Ag4HfSe2S2 (P-421m) / SevenNet-0 (machine-learned potential) / average volume per atom 25.6 Å³ per atom
tetragonal TlCuSe2 (No. 122), under biaxial strain of -2.25% in the (110) plane / PBEsol / average volume per atom 24.6 Å³ per atom [observed: unstrained TlCuSe2 (I-42d): volume 24.81 Å³/atom (diffraction)]
tetragonal RuZrSr2O6 (No. 87), -1% uniaxial deformation along [001] / MACE-MPA-0 (machine-learned potential) / average volume per atom 13.4 Å³ per atom
Si2N2O (Cmc21), +1% uniaxial strain along [100] / PBE / average volume per atom 12.2 Å³ per atom [observed: unstrained Si2N2O (Cmc21): volume 11.81 Å³/atom (diffraction)]
monoclinic GaAsP2Se6 (No. 4), under biaxial strain of +1% in the (100) plane / PBEsol / average volume per atom 24.1 Å³ per atom
tetragonal Sn6PrLu (No. 123), under biaxial strain of -0.8% in the (001) plane / SevenNet-0 (machine-learned potential) / average volume per atom 26.6 Å³ per atom
tetragonal TaZrSr2O6 (No. 123) / PBEsol / average volume per atom 13.5 Å³ per atom
Sn3Si5 (Cmm2) / LDA / average volume per atom 24.0 Å³ per atom